| Compound | Symmetry | Case | Method | Remark | Result | experiment |
|---|---|---|---|---|---|---|
| Cu$_3$Co$_7$ | P3m1 | in the Co$_7$Pd$_3$ lattice | DFT (PBE) | - | N(E) within ~0.2 eV of E$_F$ 0.858 states/eV per atom; spin polarization around the Fermi energy -61.48 %; max. atomic spin moment m$_s$ 1.733 μ_B | - |
| gamma-Nb$_4$N$_3$ | - | under biaxial strain of +1.5% in the (110) plane | DFT (PBE) | - | mean atomic volume 12 Å³ per atom | - |
| MoTi3Nb2N6 | P4/mmm | - | DFT-LDA | - | N(E) within ~0.4 eV of E$_F$ 0.518 states/eV per atom | - |
| wurtzite CdTe | P63mc | started as Cmc21 | r2SCAN meta-GGA | - | elastic constant C$_{33}$ 70.58 GPa; elastic constant C$_{44}$ 11.40 GPa; E − E$_{WZ}$ 0.00 meV atom⁻¹; Poisson's ratio (Voigt–Reuss–Hill average) 0.349; polycrystalline P-wave velocity 3.220 km s⁻¹; transverse elastic wave velocity in the polycrystal 1.550 km s⁻¹ | CdTe (zincblende, F-43m): Poisson's ratio 0.41, longitudinal speed of sound 3.4 km/s (300 K), transverse speed of sound 1.7 km/s (300 K) |
| Ga$_3$InP$_4$ | R3m | uniaxial [1$\bar{1}$00] strain of +2.4% | GFN1-xTB (tight binding) | - | ΔE vs. the undeformed cell 3.905 meV atom⁻¹; σ$_{uniaxial}$ (tensile > 0) 2.263 GPa | - |
| ZrTiSi2 | Cmmm | - | MACE-MPA-0 (machine-learned potential) | - | formation energy -0.5 eV/atom | - |
| O3-RhNaO$_2$ | - | under biaxial strain of +3% in the (0001) plane | DFT (PBEsol) | - | wavenumber of the lowest-lying optical phonon at the Brillouin zone centre (negative if imaginary) 165.2 cm^-1; mean high-frequency relative permittivity 7.344; static refractive index n(0) averaged over directions 2.710 | - |
| Ni$_5$Sc | P6/mmm | uniaxially strained by -2.4% along [0001], zero transverse strain | RPBE | - | N(E) within ~0.2 eV of E$_F$ 0.958 states/eV per atom; spin polarization around the Fermi energy -35.38 %; max. atomic spin moment m$_s$ 0.404 μ_B; ΔE vs. the undeformed cell 7.952 meV atom⁻¹; σ$_{uniaxial}$ (tensile > 0) -7.670 GPa | - |
| HfZrCrN3 | P3m1 | - | DFT (PBE) | - | mean atomic volume 11 Å³ per atom | - |
| Bi$_2$Br$_2$ClI$_3$ | - | two-dimensional crystal | PBEsol+D3 | doubtful | ionization potential (IP) 6.4 eV | - |
| InAlSc$_2$N$_4$ | Imma | under an applied pressure of 9 GPa | DFT (PBEsol) | - | maximum first-shell bond length around nitrogen 2.285 angstrom; volume change -3.823 % | - |
| Ge$_2$SSe | Pmn2$_1$ | (010) plane strained biaxially by +2.4%, remaining dimensions unchanged | TASK | - | computed band-gap energy 1.9 eV | unstrained Ge2SSe (alloy, Pnma): band gap 1.38 eV (polarised absorption and photoreflectance) |
| In$_2$SiGeO$_7$ | Cm | uniaxial [001] strain of +0.8% | MACE-MPA-0 (machine-learned potential) | - | mean atomic volume 13 Å³ per atom | - |
| Bi$_4$Se$_3$Te$_3$ | C2/m | - | DFT-LDA | - | computed band-gap energy 0.0 eV | - |
| spinel Al$_2$CdS$_4$ | - | - | HSE06@PBE | - | computed min. direct gap 3.518 eV | Al2CdS4 (tetragonal, I-4): band gap 4.2 eV (approximate) |
| TaVSi$_2$ | R$\bar{3}$m | - | optB88-vdW | - | N(E) within ~0.2 eV of E$_F$ 0.827 states/eV per atom; mean Fermi velocity ⟨v$_F$⟩ 3.440 10⁵ m/s | - |
| PtSSe | - | two-dimensional crystal | DFT (PBEsol) | doubtful | ionization potential (IP) 6.3 eV | - |
| SnSSe | - | two-dimensional crystal, strained -0.8% along both in-plane axes | DFT (PBEsol) | - | electron effective mass m* 0.33 m_e | - |
| Pb$_2$Si$_3$C$_3$Sn$_2$ | P3m1 | - | rVV10 | - | formation energy 0.4 eV/atom | - |
| Mn$_2$RbKO$_3$ | R$\bar{3}$m | under an applied pressure of 3 GPa | DFT-LDA | - | N(E) within ~0.2 eV of E$_F$ 0.444 states/eV per atom; spin polarization around the Fermi energy -5.63 %; max. atomic spin moment m$_s$ 3.830 μ_B | - |
| HfSi$_2$O$_6$ | C222 | under biaxial strain of -1.6% in the (100) plane | WC | - | electron effective mass m* 0.56 m_e | - |
| NiCdTe$_2$ | R$\bar{3}$m | - | PET-OMat-S (machine-learned potential) | - | elastic constant C$_{44}$ 21.29 GPa; Poisson's ratio (Voigt–Reuss–Hill average) 0.324; polycrystalline P-wave velocity 3.349 km s⁻¹; transverse elastic wave velocity in the polycrystal 1.708 km s⁻¹; θ$_D$^el 199.3 K | - |
| SiGe | P$\bar{3}$m1 | - | DFT-LDA | - | wavenumber of the lowest-lying optical phonon at the Brillouin zone centre (negative if imaginary) 64.05 cm^-1 | - |
| MnTaH | Amm2 | - | DFT (PBE) | - | net magnetic moment μ 0.5 Bohr magnetons per atom | - |
| Cd$_2$PI | R$\bar{3}$m | - | DFT (PBE) | - | density 6.038 g cm⁻³; average distance from each atom to its closest neighbor 2.858 angstrom; cell length a 4.139 angstrom; lattice parameter c 21.28 angstrom; mean bond length between the P site and its 6 nearest neighbours 2.716 angstrom | - |
| MoW$_2$O$_9$ | Cmmm | uniaxial [010] strain of -1.5% | DFT (PBE) | - | cell length a 7.485 angstrom; b 12.70 angstrom; lattice parameter c 3.832 angstrom; density 5.541 g cm⁻³; average distance from each atom to its closest neighbor 1.908 angstrom; d$_{min}$(O–first shell) 1.897 angstrom | - |
| AlBNSb | P$\bar{6}$m2 | - | PBE+D3 | - | mean atomic volume 17 Å³ per atom | - |
| Co$_3$VN | Pm$\bar{3}$m | under biaxial strain of +1% in the (001) plane | DFT (PBE) | - | density 7.512 g cm⁻³; average distance from each atom to its closest neighbor 2.034 angstrom; d$_{min}$(N–first shell) 1.863 angstrom; maximum first-shell bond length around nitrogen 1.893 angstrom; strain along the (001) plane normal -0.640 % | - |
| CuV$_3$P$_4$O$_{16}$ | Pm | - | PBE+U | - | mean atomic volume 12 Å³ per atom | - |
| TiAl$_2$SrO$_6$ | R32 | under an applied pressure of 1.5 GPa | r2SCAN meta-GGA | doubtful | electron effective mass m* 1.59 m_e | - |
| AgW$_3$ | P2/m | under biaxial strain of +0.5% in the (001) plane | DFT (PBE) | - | N(E) within ~0.2 eV of E$_F$ 0.657 states/eV per atom; ΔE vs. the undeformed cell 0.774 meV atom⁻¹; avg. in-plane stress (+ = tension) 1.584 GPa | - |
| In$_2$WB$_2$ | Imm2 | - | MACE-MPA-0 (machine-learned potential) | - | modulus of rigidity (Hill average) 35.15 GPa; VRH-averaged elastic modulus E 95.08 GPa | - |